Simulation summary

formula  symmetry  method  atomic volume [Å³ per atom]  measured
MoB  I41/amd  OFR2  10.3  volume 10.23 Å³/atom (diffraction)